First-principles data

At the LDA level, orthorhombic zirconium tin oxide ZrSn3O8 [Immm, orthorhombic] shows a mean atomic volume of 11.9 Å3/atom.
According to LDA, rhombohedral gold rhodium sulfide AuRhS2 [R-3m, rhombohedral] has a mean atomic volume of 18.2 Å3/atom.
According to PBEsol, In5GaAs3PSb2 [P1] (-1.2% biaxial strain in the (010) plane) has a mean atomic volume of 28.4 Å3/atom.
According to SCAN, BaMgSe2 [P63/mmc] has a mean atomic volume of 27.3 Å3/atom.
According to r2SCAN+D3(BJ)-ATM, rhombohedral Sc4Au3In intermetallic [R-3m, rhombohedral] (at 3 GPa) has a mean atomic volume of 19.3 Å3/atom.
According to PBEsol, trigonal ZnGeSb [P-3m1, trigonal] has a mean atomic volume of 26.0 Å3/atom.
According to LDA, trigonal rubidium scandium zinc bromide RbScZnBr6 [P312, trigonal] (remark: doubtful: it relaxed to a cell whose proportions differ from the given one's by over 8%) has a mean atomic volume of 29.4 Å3/atom.
According to PET-OMat-S (machine-learned potential), orthorhombic Ta2FeCoPd4 intermetallic [Cmmm, orthorhombic] has a mean atomic volume of 14.6 Å3/atom.
According to r2SCAN, cubic ruthenium gallium germanide Ru2GaGe [Fm-3m, cubic] has a mean atomic volume of 13.5 Å3/atom.
According to PBEsol, trigonal CaAu2AgZn2 intermetallic [P-3m1, trigonal] has a mean atomic volume of 18.5 Å3/atom.
At the LDA level, InAsO4 [Cmmm] shows a mean atomic volume of 11.0 Å3/atom.
According to PBEsol+D3, monoclinic ordered Hg0.5Zn0.5S0.25Te0.75 [Pm, monoclinic] has a mean atomic volume of 28.4 Å3/atom.
At the MACE-MPA-0 (machine-learned potential) level, cubic silver cobalt phosphide AgCoP [F-43m, cubic] shows a mean atomic volume of 14.8 Å3/atom.
At the r2SCAN level, thortveitite-type Sc2Ge2O7 [C2/m] (+1.5% biaxial strain in the (100) plane) shows a mean atomic volume of 12.7 Å3/atom.
According to r2SCAN+SOC, tetragonal Cd4GeS5 [I4/mmm, tetragonal] has a mean atomic volume of 20.2 Å3/atom.
At the rSCAN level, tetragonal ordered Cs0.5Rb0.5HCl2 [I422, tetragonal] shows a mean atomic volume of 28.0 Å3/atom.
According to HSE06, rhombohedral silver copper bromide AgCuBr6 [R-3, rhombohedral] has a mean atomic volume of 27.9 Å3/atom.
According to MACE-MPA-0 (machine-learned potential), rhombohedral sodium silver gallium oxide NaAgGa2O4 [R-3m, rhombohedral] (superlattice with a 1 + 1 repeat) has a mean atomic volume of 12.6 Å3/atom.
At the PBEsol level, rhombohedral silver calcium antimonide Ag4CaSb2 [R-3m, rhombohedral] shows a mean atomic volume of 21.3 Å3/atom.
At the rVV10 level, monoclinic Zr2TiSSe5 [Cm, monoclinic] (at 0.5 GPa) shows a mean atomic volume of 24.1 Å3/atom.
At the PET-OMAD-S (machine-learned potential) level, monoclinic hafnium tantalum niobium carbide HfTaNbC2 [C2, monoclinic] shows a mean atomic volume of 13.5 Å3/atom.
At the GFN1-xTB (tight binding) level, zinc-blende Si0.5Ge0.5 [F-43m, cubic] (at 4.5 GPa) shows a mean atomic volume of 22.0 Å3/atom.
At the r2SCAN+D3(BJ)-ATM level, La3AuCu2 [P4/mmm] shows a mean atomic volume of 24.8 Å3/atom.
According to rev-vdW-DF2, hexagonal tungsten phosphide W2P3 [P-6m2, hexagonal] has a mean atomic volume of 15.7 Å3/atom.
According to HISS, D022 TaNi3 ((001) biaxial strain, ε = -3.6%) has a mean atomic volume of 11.3 Å3/atom. Measurements on unstrained TaNi3 (I4/mmm) find a volume of 12.26 Å³/atom (diffraction).
According to HSE06, monoclinic ordered Ba0.25Ca0.75ZnGe [C2/m, monoclinic] (ε_[001] = -0.8%, uniaxial) has a mean atomic volume of 23.5 Å3/atom.
According to r2SCAN, hexagonal calcium oxide CaO [P6_3/mmc, hexagonal] ((0001) biaxial strain, ε = +1.5%) has a mean atomic volume of 14.1 Å3/atom. Measurements on unstrained CaO (Fm-3m) find a volume of 13.95 Å³/atom (298 K, diffraction).
At the optB86b-vdW level, tetragonal InB3N4 [P-4m2, tetragonal] shows a mean atomic volume of 7.8 Å3/atom.
According to TM, Heusler MgNi2Sb has a mean atomic volume of 14.0 Å3/atom. Experimentally, it has a volume of 13.84 Å³/atom (diffraction).
At the r2SCAN+D3(BJ) level, ScBr2Cl [P1] shows a mean atomic volume of 28.9 Å3/atom.
According to PET-MAD-S 1.6+D3(BJ) (machine-learned potential), orthorhombic lithium zinc chloride LiZnCl3 [Cmc2_1, orthorhombic] has a mean atomic volume of 21.3 Å3/atom.
According to rSCAN, trigonal Cu2Al3 intermetallic [P-3m1, trigonal] has a mean atomic volume of 14.5 Å3/atom.